- CdHg₃ZnS₅ [R3m], at 2 GPa: GW (G0W0 from r2SCAN) calculated band gap 0.78 eV
- hexagonal WSi₂ [P6₂22], -0.5% uniaxial strain along [1-100]: sX-LDA calculated band gap 0.26 eV [experiment: WSi2 (hexagonal, P6222): band gap 0.4 eV (film, thermal gap from intrinsic region above 800 K, metastable phase, sheet resistivity vs temperature)]
- LiAg₂SbS₄ [I4̄]: HSE calculated band gap 2.02 eV
- Pt₃Pd [I4/mmm], +3% biaxial strain in the (001) plane, other dimensions held: r²SCAN calculated band gap 0.00 eV
- LaY₂Si₆ [R3̄m]: sX-LDA calculated band gap 0.00 eV
- MgGeN2 [R-3m], -2% biaxial strain in the (10-10) plane: r2SCANh calculated band gap 3.86 eV [experiment: MgGeN2 (Pna21): band gap 4.28 eV (film, optical transmittance)]
- Sn₃C₂Ge [Imm2]: HSE calculated band gap 0.00 eV
- Be₃HgTe₄ [P4̄3m], +1.5% biaxial strain in the (110) plane: HSE calculated band gap 1.69 eV
- NbTaMo₄ [Cmm2]: HSE calculated band gap 0.00 eV
- KNaC₂N₂ [C2/c]: MS2 calculated band gap 5.37 eV
- MgCa₃O₄ [P4̄3m], on the lattice of MgCd3O4: SCAN calculated band gap 3.47 eV
- LuMoN₃ [Cmcm]: sX-LDA calculated band gap 1.15 eV
- MgCd₃Te₄ [I4̄2m]: GGA-PBEsol calculated band gap 1.07 eV
- ScSbO₄ [Cmmm], -2% biaxial strain in the (010) plane: WC calculated band gap 2.06 eV
- BaY2O4 [Fd-3m], +1.5% biaxial strain in the (110) plane: HSE calculated band gap 4.76 eV
- ScIn₅N₆ [P4̄m2]: r2SCAN50 calculated band gap 3.58 eV
- half-Heusler ZrNiGe [F-43m], -1.5% biaxial strain in the (001) plane: GW (G0W0 from HSE06) calculated band gap 1.38 eV
- V₄Co₄SiGe₃ [P4̄3m]: GGA-PBEsol calculated band gap 0.61 eV
- Ti2VSi3 [Amm2]: HSE calculated band gap 0.00 eV
- La₄S₂TeSeH₄ [C2/m]: HSE calculated band gap 2.73 eV
- AgNaSn₂Cl₆ [R3]: HSE calculated band gap 4.30 eV
- In₂Al₅As₄Sb₃ [R3m]: HSE calculated band gap 0.43 eV
- NaInSe₂ [I4̄2d], on the lattice of NaGaSe2: WC calculated band gap 1.49 eV
- PbSe₂ [I4/mcm], +1.5% biaxial strain in the (001) plane: vdW-DF3-opt2 calculated band gap 0.00 eV
- CdBiSbF₈ [Cm], on the lattice of MgBiSbF8: LAK calculated band gap 4.58 eV
- CdCN₂ [R3̄m]: B1WC calculated band gap 3.52 eV
- WMn₂Ga [Fm3̄m]: r2SCAN+rVV10 calculated band gap 0.00 eV
- YCuSeTe [R3̄m]: DFT-LDA calculated band gap 0.98 eV
- InGaSe₂I₂ [Cm], -0.75% biaxial strain in the (010) plane: r²SCAN calculated band gap 1.46 eV
- Cu₂HfP₂ [P3̄m1], at 4 GPa: optB88-vdW calculated band gap 0.00 eV
- Hf2TiSe3S3 [P1]: r2SCAN+D3(BJ) calculated band gap 0.55 eV
- YBiO4 [C2/c], on the lattice of LaBiO4: GGA-PBEsol (remark: doubtful: two programs disagree under PBEsol) calculated band gap 0.56 eV